Computed values

Q: What does GGA-PBEsol give for Hf₂O₈SiSn (space group I4̄m2)?
A: The E_form is -2.86 eV/atom.

Task: estimate the AK13 result for MgSeTe₃Zn₃ (space group Amm2).
Answer: hole eff. mass (directional harmonic avg.) 0.433 mₑ

Task: estimate the r²SCAN result for Al₄As₂NP (space group P4̄m2) (on the lattice of Ga4NPAs2).
Answer: calculated lowest direct bandgap 1.045 eV

Q: What does r²SCANh give for NaIn2I3 (space group Immm)?
A: The calculated VBM–CBM gap is 2.28 eV.

Q: What does vdW-DF-C09 give for Ba₂IrNiO₆ (space group Fm3̄m)?
A: The cell volume per atom is 12.8 Å^3/atom.

Q: What does PET-OMAD-S (machine-learned potential) give for Cu₂HgSe₄Si (space group I4̄2m) (-3% biaxial strain in the (001) plane)?
A: The cell volume per atom is 21.6 Å^3/atom.

Q: What does PBEsol+U give for BaCoO₈Si₂Sr₂ (space group P3̄m1)?
A: The hole eff. mass (directional harmonic avg.) is 3.185 mₑ and the largest single-site spin moment (m_max) is 2.736 μ_B.

Q: What does HSE give for AlN₃SiZn (space group P2₁)?
A: The density is 4.346 g/cm³, the average nearest-neighbor distance ⟨dNN⟩ is 1.800 Å, the a is 5.369 Å, the lattice parameter b is 4.961 Å, the lattice parameter c is 5.377 Å and the β (conventional cell) is 119.9 deg.

Task: estimate the r²SCAN result for LiAlTe2 (space group P3m1).
Answer: a 4.069 Å, lattice parameter c 7.420 Å, density 4.512 g/cm³ and average nearest-neighbor distance ⟨dNN⟩ 2.765 Å
Experiment gives it a = 4.481, c = 7.096 Å (single crystal, single-crystal X-ray diffraction).

Q: What does GFN1-xTB (tight binding) give for GeSi5 (space group I-4m2) (at 3 GPa)?
A: The cell volume per atom is 21.6 Å^3/atom.

Q: What does r²SCAN give for NiRhZn₂ (space group P4/mmm)?
A: The a is 4.076 Å, the lattice parameter c is 3.013 Å, the density is 9.700 g/cm³ and the average nearest-neighbor distance ⟨dNN⟩ is 2.534 Å.

Q: What does r²SCAN give for GeO₈TiZr₂ (space group Pmmm)?
A: The cell volume per atom is 11.5 Å^3/atom.

Q: What does HSE give for Rb2YGaBr6 (space group R-3)?
A: The cell volume per atom is 38.2 Å^3/atom.

Task: estimate the HSE06@PBE result for HLi (space group Fm3̄m).
Answer: calculated VBM–CBM gap 3.99 eV

Q: What does GGA-PBEsol give for KAgF6 (space group R-3m) (at 6 GPa)?
A: The calculated VBM–CBM gap is 1.20 eV.

Q: What does GGA-PBEsol give for ilmenite-type MgGeO3 (space group R-3) (-3% uniaxial strain along [0001])?
A: The lowest zone-centre optic mode frequency (negative when imaginary) is 202.9 cm⁻¹, the average high-frequency dielectric constant is 3.690, the polarization-averaged long-wavelength refractive index is 1.921 and the extraordinary minus ordinary refractive index is -0.107.
In experiments on unstrained MgGeO3 (phase not stated), the refractive index is 1.741 (at 589 nm, least principal value).